Computed values

At the LDA level, the (101̄0) face of hexagonal copper(II) oxide (CuO) (P6₃mc) (10.8 Å thick film) shows a ⟨d_NN⟩ of 1.862 Å, a film thickness (nucleus to nucleus) of 8.864 Å and a smallest interatomic separation of 1.799 Å.
According to GGA-PBEsol, the (100) face of orthorhombic niobium iridium silicide NbIrSi (Pnma) (9.6 Å thick film) has a γ_surf of 3.36 J/m2.
At the r²SCAN level, NaO3I (P213) shows a directionally averaged hole effective mass (harmonic mean) of 3.746 m0.
According to GGA-PBE, CaSnTe2 (P4/mmm) has an incompressibility of 39 GPa.
At the GGA-PBE level, yttrium incorporated on the barium sublattice in tetragonal Ba₂O₆TeZn (I4/mmm) (on 1 of 6 sublattice sites) (remark: doubtful) shows a calculated maximum gap around the Fermi energy of 0.930 eV. In experiments on undoped Ba2O6TeZn (12-layer polytype, R-3m), the band gap is 3.52 eV (powder, UV-visible absorption).
According to GGA-PBEsol, the (110) face of cubic manganese(II) sulfide (MnS) (Fm3̄m) (8.5 Å thick film) has a calculated band gap of 0.00 eV.
At the SevenNet-0+D3(BJ) (machine-learned potential) level, rhombohedral S₃Se₃Sn₂Ti (R3) shows a cell volume per atom of 21.9 Å³/atom.
At the GFN1-xTB (tight binding) level, Ga3InP3As (P1) shows a cell volume per atom of 23.3 Å³/atom.
At the MACE-MPA-0+D3(BJ) (machine-learned potential) level, vanadium incorporated on the titanium sublattice in trigonal titanium tin selenide TiSnSe₄ (P3m1) (on 1 of 4 sublattice sites) shows a substitution energy E_sub of 1.49 eV.
At the GGA-PBEsol level, cubic manganese iron palladium silicide MnFePdSi (F4̄3m) (remark: without LO-TO splitting) shows an ω_max(Γ) of 274 cm^-1.
According to GGA-PBE, the (110) surface of CuSnAs2 (I-42d) (4.1 Å film) has a density of states within about 0.2 eV of the Fermi energy of 0.740 states/eV per atom.
According to r²SCAN, gallium incorporated on the zinc sublattice in tetragonal sodium zinc antimonide (NaZnSb) (P4/nmm) (on 1 of 8 sublattice sites) has an a of 4.481 Å, a lattice parameter c of 7.340 Å, a doped-site bond distance d_avg, averaged over the 4 nearest neighbours of 2.775 Å and a ΔV_atom/V_atom of 1.570 %.
At the rVV10 level, an isolated sheet of monoclinic Sc₄SeTe₅ (Cm) (layer count 1) shows a ⟨d_NN⟩ of 2.824 Å, a vertical distance between the top and bottom atoms of 7.497 Å, an a of 3.892 Å and a b-axis lattice constant of 14.87 Å.
At the GGA-PBEsol level, monoclinic Ge₁₁Si₂Sn₃ (Pm) shows a cell volume per atom of 24.5 Å³/atom.
According to LDA, the (11-20) surface of SnSi3 (P3m1) (4.0 Å film, hydrogen-capped) (remark: doubtful: it includes the strain energy of another functional's geometry) has a surface energy γ relative to the bulk crystal and gas-phase H₂ of 0.042 J/m2.
At the GGA-PBEsol level, the (112̄0) face of rhombohedral AlGaPSb (R3m) (8.2 Å thick film) shows a conduction band minimum below the vacuum level of 4.18 eV.